DFT results

Na₂BiSbTe₄ [P2/m, monoclinic] by AK13 → theoretical widest gap in the density of states around EF 1.588 eV, theoretical E_gap (HOMO-LUMO) 1.588 eV
NiPtO₃ (nickel platinum oxide) [R3̄, rhombohedral], sulfur replacing oxygen (S(O)), 1 in 24 by r²SCAN+rVV10 (remark: not the ground state) → theoretical widest gap in the density of states around EF 1.145 eV, theoretical E_gap (HOMO-LUMO) 1.145 eV
β-magnesium molybdate, palladium replacing magnesium (Pd(Mg)) (site 1 of 2), 1 in 4 by HSE06 → theoretical widest gap in the density of states around EF 2.990 eV, theoretical E_gap (HOMO-LUMO) 2.990 eV, net spin magnetic moment per cell 2 μB, highest spin moment of any atom 1.426 μB [expt.: undoped MgMoO4 (C2/m): band gap = 4.97 eV (single crystal, optical absorption edge)]
BaAs₂O₆ [C2/c, monoclinic], bismuth replacing arsenic (Bi(As)) (6-fold site), 1 in 8 by HSE06 → theoretical widest gap in the density of states around EF 3.779 eV, theoretical E_gap (HOMO-LUMO) 3.779 eV
Sc5Al3N8 [P4mm], neutral Al-on-Sc antisite (site 1 of 4), 32-atom cell by HSE06 → theoretical widest gap in the density of states around EF 1.559 eV, theoretical E_gap (HOMO-LUMO) 1.559 eV
K₂TeI₄ [I4/mmm, tetragonal] by N12-SX → theoretical widest gap in the density of states around EF 2.419 eV, theoretical E_gap (HOMO-LUMO) 2.419 eV
α-Zn3P2 [P42/nmc], Br substituting for P (site 1 of 3), 1 in 16 by HSE06 → theoretical widest gap in the density of states around EF 0.882 eV, theoretical E_gap (HOMO-LUMO) 0.000 eV [expt.: undoped Zn3P2 (P42/nmc): band gap = 1.5 eV]
Zr₂TiSn₂Se₁₀ (zirconium titanium tin selenide) [P3m1, trigonal], antimony replacing tin (Sb(Sn)) (site 1 of 2), 1 in 6 by HSE06+D3(BJ) → theoretical widest gap in the density of states around EF 0.253 eV, theoretical E_gap (HOMO-LUMO) 0.000 eV
CaGa₄O₇ (calcium gallium oxide) [C2/c, monoclinic], carbon replacing oxygen (C(O)) (site 2 of 4), 7.14% C by HSE06 → theoretical widest gap in the density of states around EF 3.313 eV, theoretical E_gap (HOMO-LUMO) 3.313 eV, net spin magnetic moment per cell 2 μB
K₃NaFe₂O₈ (potassium sodium iron oxide) [P3̄m1, trigonal] by sX-LDA → theoretical widest gap in the density of states around EF 2.352 eV, theoretical E_gap (HOMO-LUMO) 2.352 eV, highest spin moment of any atom 3.336 μB
CsCdVCl₆ (cesium cadmium vanadium chloride) [P312, trigonal], neutral chlorine interstitial (Clᵢ), 27-atom cell by B3PW91 (remark: doubtful) → theoretical widest gap in the density of states around EF 1.878 eV
Si2C3 [Cm] by HSE12 → theoretical widest gap in the density of states around EF 1.864 eV, theoretical E_gap (HOMO-LUMO) 1.864 eV